DFT results

At the vdW-DF2 level, Ba4Ru3O10 (Cmce) (remark: in its own antiferromagnetic order) shows a net magnetization of 0.00 Bohr magnetons per atom.
At the HSE06+D3 level, mullite-type Mn2BiO5 shows an elastic tensor component C33 of 308 GPa, an elastic tensor component C44 of 88.4 GPa and an elastic tensor component C66 of 75.9 GPa.
At the BEEF-vdW level, Au2Hf (I4/mmm) shows an a-axis lattice constant of 3.586 angstrom and a unit cell dimension c of 8.879 angstrom. Experimentally, it has a = 3.52 Å (MoSi2 type).
At the DFT-LDA level, spessartine garnet Al2Mn3Si3O12 shows a heat of formation of -2.64 eV/atom. When it is measured, the formation enthalpy is -5686.9 kJ/mol (spessartine, 298 K).
At the DD-r²SCANH with spin-orbit coupling level, zircon lutetium orthovanadate (r²SCAN-relaxed geometry) shows a calculated VBM–CBM gap of 5.45 eV. Experiment gives it an optical gap of 3.76 eV (at an unstated temperature, by optical absorption, on a single crystal).
According to optB88-vdW, NiLuC2 (Amm2) has a volume per atom of 11.6 Å³/atom.
At the vdW-DF-cx level, NaCaB5O6(OH)6·5H2O (P-1) shows a calculated VBM–CBM gap of 5.38 eV.
At the optB88-vdW level, Rb2CO3 (P21/c) shows a calculated direct gap E_g^dir of 3.73 eV.
At the HSE level, RbOs2O6 (Fd-3m) shows a calculated VBM–CBM gap of 0.00 eV. When RbOs2O6 (Fd-3m) is measured, the band gap is 0 eV (a metal, no gap).
At the PBE0 level, Al (Fm-3m) shows an a-axis lattice constant of 4.012 angstrom. In the lab, Al (Fm-3m) shows a = 4.049 Å (298 K).
According to PBE+D3, monoclinic chromium(III) chloride (remark: D3 may have made this false) has a volume per atom of 22.1 Å³/atom. As measured, CrCl3 (P3212) has a volume of 22.60 Å³/atom (diffraction).
According to AM05, orthorhombic Sb2Se3 (Pnma) has a heat of formation of -0.26 eV/atom. In experiments on it, the formation enthalpy is -128.7 kJ/mol (298.15 K).